Computed values

At the HSE06 level, yttrium metaborate [C2] shows a computed energy gap of 6.8 eV.
At the HSE06 level, InNaK₂P₂ [Ibam] shows a computed energy gap of 1.9 eV.
At the r²SCAN level, Li2Ag [P6/mmm] shows a computed energy gap of 0.0 eV.
According to HSE06, BaLiTeF [P4/nmm] has a computed energy gap of 3.4 eV.
According to HSE06, NH₂F₇ [Cmm2] has a computed energy gap of 6.4 eV.
At the HSE06 level, NbLi₂KS₄ [I4̄2m] shows a computed energy gap of 3.0 eV.
According to GW (G0W0 from r2SCAN), ZnLa₂BaO₅ [I4/mcm] has a computed energy gap of 5.4 eV. When ZnLa2BaO5 (I4/mcm) is measured, the optical gap is 4.7 eV (roughly, from a Tauc plot for an indirect gap, at an unstated temperature, by diffuse reflectance, on a powder).
At the HSE06 level, monoclinic lithium zirconate shows a computed energy gap of 5.5 eV. Measurements on it find a smallest direct gap of 5.5 eV (powder, UV-vis diffuse reflectance).
At the r²SCAN level, V6OsSi [Pm-3] shows a computed energy gap of 0.0 eV.
According to r²SCAN, cubic molybdenum trioxide has a computed energy gap of 0.2 eV. In experiments on MoO3 (Pnma), the band gap is 2.9 eV (direct).
At the HSE06 level, Rb₂Se₅ [C2/m] shows a computed energy gap of 1.6 eV.
According to HSE06, AgRhC₂O₆ [R3̄c] has a computed energy gap of 3.7 eV.
According to r2SCAN+rVV10, AuK₅As₂ [P6₃/mmc] has a computed energy gap of 0.7 eV.
According to HSE06, GaCr₂Lu [Fm3̄m] has a computed energy gap of 0.9 eV.
At the HSE06 level, Ti₂BiTlO₆ [R3m] shows a computed energy gap of 2.2 eV.
At the HSE06 level, W₃Ca₂Cs₂O₁₂ [P2₁3] shows a computed energy gap of 6.2 eV.
According to HSE06, UPtO₄ [Immm] has a computed energy gap of 1.7 eV.
At the DD-r2SCANH with spin-orbit coupling level, Ag₂CsPS₄ [C2] shows a computed energy gap of 3.4 eV.
At the DD-r2SCANH with spin-orbit coupling level, Ca7Hg5O6Br12 [Pm] shows a computed energy gap of 4.7 eV.
According to HSE06, Ca2C3 [C2/m] has a computed energy gap of 1.8 eV.
At the GW (G0W0 from r2SCAN) level, hexagonal lanthanum oxysulfide shows a computed energy gap of 4.7 eV.
According to r²SCAN, Sm₃SbO₇ [Cmcm] (remark: 4f levels left out) has a computed energy gap of 3.8 eV.
According to HSE06, CsSnF3 [R3m] has a computed energy gap of 4.3 eV.
According to r2SCAN+rVV10, Pb₂GaNa [C222₁] has a computed energy gap of 0.0 eV.
According to HSE06, AgKBr₂ [R3̄m] has a computed energy gap of 3.6 eV.
According to r2SCAN+rVV10, AgIF4 [I4/mcm] has a computed energy gap of 2.0 eV.
According to HSE06, Al₄InLi₃Te₈ [P4̄] has a computed energy gap of 1.1 eV.
At the HSE06 level, Hg3SiF6 [C2/m] shows a computed energy gap of 2.8 eV.
At the HSE06 level, antimony sulfobromide [Pnma] shows a computed energy gap of 2.4 eV. Experiment gives it an optical gap of 2.2 eV (approximate, light absorption).
At the r²SCAN level, PbAu₂Ca₂ [P4/mbm] shows a computed energy gap of 0.0 eV.
At the r²SCAN level, MgTb₂SrO₅ [Immm] (remark: 4f levels left out) shows a computed energy gap of 3.7 eV.
According to r²SCAN, LuTiO3Br [C2/m] has a computed energy gap of 3.1 eV.